Simulation summary

Within r2SCAN+rVV10, an isolated sheet of monoclinic W4S3O5 (Cm, No. 8) (2-layer-thick film) (remark: doubtful) is found to have an electron affinity of 3.94 eV.
the (100) orthorhombic Ga4AlPAs4 surface (Imm2, No. 44) (slab thickness = 8.0 Å) was studied in HSE06@PBE (remark: doubtful: the k-points may have missed a band edge, or a crossing of bands), where its electron affinity equals 3.77 eV.
Within PBE, a thin film exposing the (111) face of Li2Te (t ≈ 11 Å, outermost Li atoms replaced with In) is found to have an electron affinity of 2.78 eV.
Within LDA, the (110) surface of Na2PtH6 (Fm-3m) (7.7 Å film) is found to have an electron affinity of 2.79 eV.
An isolated sheet of hexagonal WS2 (P63/mmc, No. 194) (2-layer-thick film) was studied in PBE+D3(BJ), where its electron affinity equals 3.92 eV. Measurements on WS2 (R3m) find an electron affinity of 3.62 eV (film, 1 layer, inverse photoemission with UPS).
the (100) tetragonal CdZn4S5 surface (I-4m2, No. 119) (slab thickness = 3.9 Å) was studied in PBE, where its electron affinity equals 3.53 eV.
Within r2SCAN, the (11-20) rhombohedral InGaMgO4 surface (R3m, No. 160) (slab thickness = 5.0 Å) is found to have an electron affinity of 3.95 eV.
A sheet of BiSbSe2Te was studied in PBEsol, where its electron affinity equals 4.76 eV.
The (11-20) surface of ScAlN2 (P-6m2) (7.0 Å film) was studied in HSE06, where its electron affinity equals 1.92 eV.
the (110) chalcopyrite AgGaSe2 surface (slab thickness = 4.2 Å) was studied in LDA, where its electron affinity equals 3.91 eV.
the (100) orthorhombic B3NP2 surface (Imm2, No. 44) (slab thickness = 7.5 Å) was studied in PBEsol, where its electron affinity equals 4.80 eV.
Within HSE06@PBE, an isolated sheet of PbGe3Se4 (remark: doubtful) is found to have an electron affinity of 3.46 eV.